First-principles data

At the DFT (r2SCAN) level, BaAgBi (space group P63/mmc) shows a computed electronic gap between occupied and empty levels of 0.000 eV.
At the rev-vdW-DF2 level, a neutral vacant Pb site in α-PbO (space group P4/nmm, tetragonal) (calculated in a cell of 32 atoms) shows an average nearest-neighbor outward relaxation at the defect site of 0.213 Å and a greatest distance moved by any host atom of 0.213 Å.
According to r²SCAN+rVV10, the (110) surface of LiSc2Pt (space group Fm-3m) (9.2 Å film) has a density of states N(E) averaged over approximately E_F ± 0.2 eV of 0.993 states/eV per atom.
According to DFT-PBEsol, Hf3Si3N8 (space group R3) has an enthalpy of formation of -1.23 eV atom⁻¹.
At the DFT (LDA) level, the (010) surface of YSc2N3 (space group Immm, orthorhombic) (film thickness 4.6 Å) shows a surface formation energy of 1.32 J m⁻².
At the DFT-PBE level, the (110) surface of CoAgAl2 (space group P4/mmm) (6.1 Å film) (remark: doubtful) shows a spin polarization near E_F of -35.06 %.
According to HSE06@PBE, a two-dimensional structure of WSSe (space group Cm, monoclinic) (thickness 1 layer) has a computed lowest direct bandgap of 2.360 eV. As measured, WSSe (alloy, P63/mmc) has an optical gap of 1.77 eV (1 layer, micro-photoluminescence peak).
At the DFT (LDA) level, a two-dimensional structure of SnPtS2Se2 (space group Pm, monoclinic) (2-layer-thick film) (remark: doubtful) shows an electron affinity χ of 5.39 eV.
According to DFT-PBE, the (010) surface of Al2PAs (space group Cm, monoclinic) (film thickness 11.9 Å) has an electron affinity χ of 4.37 eV.
At the SevenNet-l3i5 (machine-learned potential) level, the (001) surface of HfZrO4 (space group P21/m, monoclinic) (film thickness 14.3 Å) (remark: doubtful: the cells may differ in a second way, such as a distortion that only some of them made, so their differences needn't come from the stated change) shows a surface formation energy of 0.95 J m⁻².
According to MACE-MPA-0 (machine-learned potential), a neutral vacant Ti site in TiVCu3In3 (space group P4mm, tetragonal) (32-atom cell, μ_i = μ_i(pure element)) has a formation enthalpy of 0.92 eV.
At the r²SCAN+D3(BJ) level, a sheet of Ta2PdSe6 (space group C2/m) (2 layers) shows a cleavage energy of 0.44 J m⁻².
According to vdW-DF-cx, a (11-20)-cut slab of AlCu (t ≈ 8 Å, outermost Al atoms replaced with Sn) has a WF of 4.58 eV.
At the DFT (r2SCAN) level, the (010) surface of Mg4ZnO5 (space group Immm, orthorhombic) (film thickness 8.4 Å) shows an ionization potential of 5.09 eV.
At the PW91 level, the (110) surface of HfZrNbN3 (space group I4mm, tetragonal) (film thickness 8.9 Å) shows a density of states N(E) averaged over approximately E_F ± 0.2 eV of 0.348 states/eV per atom.
At the DFT-PBEsol level, YTh3 (space group Pm-3m, cubic) (remark: doubtful) shows an enthalpy of mixing ΔH_mix with respect to pure Fm-3m thorium and Fm-3m yttrium of 50.91 meV/atom, a Poisson's ratio (Hill) of 0.231, a polycrystalline transverse sound velocity of 1.859 km s⁻¹ and a Θ_D (elastic) of 196.2 K.
According to DFT-PBE, a (100) film of W4Mo (about 13 Å thick ({211} on the underlying cubic axes)) has a computed band gap E_g of 0.00 eV.
At the DFT-PBEsol level, a neutral Au-on-Ag antisite in Au3AgIn (space group P3m1, trigonal) (30-atom cell, μ_i = μ_i(pure element)) (remark: doubtful) shows a formation enthalpy of 0.01 eV.
According to DFT-PBE, the (10-10) surface of wurtzite GaP (space group P63mc, hexagonal) (film thickness 6.7 Å) has an ionization potential of 5.34 eV. In experiments on GaP (F-43m), the ionisation energy is 6.01 eV.
According to DFT-PBEsol, Sn on the Ga site in LiPtGa2 (space group Fm-3m, cubic) (sublattice concentration 1/16) has a lattice parameter along the a axis of 6.134 Å, a mean dopant-site bond length (CN = 8) of 2.731 Å and a relative change in mean atomic volume of 1.781 %.
According to PET-OMat-S+D3(BJ) (machine-learned potential), the (010) surface of Cd2HgSTe2 (space group Imm2, orthorhombic) (film thickness 4.5 Å) has a surface formation energy of 0.32 J m⁻².
At the PET-OMAD-S (machine-learned potential) level, PdAuCu2Sn2 (space group I4mm) shows an elastic tensor component C44 of 32.53 GPa.
According to PET-OMat-S (machine-learned potential), the (10-10) surface of 1T-NiTe2 (film thickness 13.3 Å) has a surface formation energy of 0.42 J m⁻².
According to DFT-PBEsol, the (100) surface of BaHCl (space group P4/nmm, tetragonal) (film thickness 6.5 Å) has a distance between the top and bottom atomic planes of the slab of 4.422 Å and a smallest interatomic separation of 2.501 Å.